Computed values

wurtzite MgTe (P63mc), +2.4% biaxial strain in the (0001) plane, other dimensions held
functional: LDA
computed E_g: 1.9 eV
measured: unstrained MgTe (β, wurtzite, P63mc): band gap = 3.49 eV (direct)

PbSiGe2 (P-4m2), +2.4% uniaxial strain along [100], other dimensions held
functional: LDA
computed E_g: 0.0 eV

TaScBa2O6 (Pmm2), -3% biaxial strain in the (010) plane
functional: RPBE
computed E_g: 1.1 eV
measured: unstrained TaScBa2O6 (Fm-3m): band gap = 4.66 eV (powder, diffuse reflectance)

Mn2SeTe, sheet
functional: HSEsol
computed E_g: 0.0 eV

SnGe2Se3 (I4/mmm)
functional: PBEsol
computed E_g: 0.0 eV

TaLaBa2O6 (R-3)
functional: r2SCAN
computed E_g: 4.2 eV

GaInNAs (R3m), +2% uniaxial strain along [0001]
functional: PBEsol
computed E_g: 0.0 eV

CaIrO3 (Cmcm), at 16 GPa
functional: r2SCAN
computed E_g: 0.0 eV
measured: CaIrO3 (post-perovskite, Cmcm) at ambient pressure: band gap = 0.34 eV (resistivity)

AlGaBN3 (Cm), at 4 GPa
functional: HSE06@PBE
computed E_g: 2.8 eV

Ti2SiGe (Pmmm), at 15 GPa
functional: r2SCAN
computed E_g: 0.0 eV

rock-salt ScSb (Fm-3m), +2% uniaxial strain along [001], other dimensions held
functional: PBE
computed E_g: 0.0 eV

InLiO2 (I41/amd), -1% uniaxial strain along [001]
functional: PBEsol
computed E_g: 2.0 eV
measured: InLiO2 (I41/amd): optical gap = 4.0 eV (from a Tauc plot, at an unstated temperature, by diffuse reflectance, on a powder)

Al3Ga3P2As4 (P3m1), +3.38% shear strain between [1-100] and [0001]
functional: GLLB-SC
computed E_g: 1.8 eV

Mn5CuSe6 (R-3)
functional: rSCAN
remark: not the ground state
computed E_g: 0.0 eV

In3PAsSb (Imm2)
functional: HSE06
computed E_g: 0.5 eV

marcasite RuP2
functional: GW (G₀W₀@LDA)
remark: doubtful: the step to a band edge, which was taken from another method's bands, may not hold here
computed E_g: 0.6 eV
measured: optical gap = 0.8 eV (298 K)

ScLiAg2F6 (Fm-3m), at 6 GPa
functional: PBE
computed E_g: 2.2 eV

ScIn2AlO6 (R3), at 10 GPa
functional: HSE06
computed E_g: 4.9 eV

La2RuAlO6 (P4/mmm), at 4 GPa
functional: HSE06
computed E_g: 0.0 eV

NbNaO3 (R3m), +1.5% biaxial strain in the (0001) plane
functional: GW (G₀W₀@PBE)
computed E_g: 3.9 eV
measured: unstrained NbNaO3 (Pbcm): band gap = 3.4 eV (approximate typical value)

vacancy-ordered double perovskite PtCs2Cl6
functional: TASK
computed E_g: 2.6 eV
measured: optical gap = 2.16 eV (powder)

Sc2Sb4Te9, sheet
functional: PBEsol
computed E_g: 0.7 eV

Sr2Pt5Zn5 (Amm2)
functional: AM05
computed E_g: 0.0 eV

Mo2TiVO8 (Pmmm)
functional: PBE
computed E_g: 0.0 eV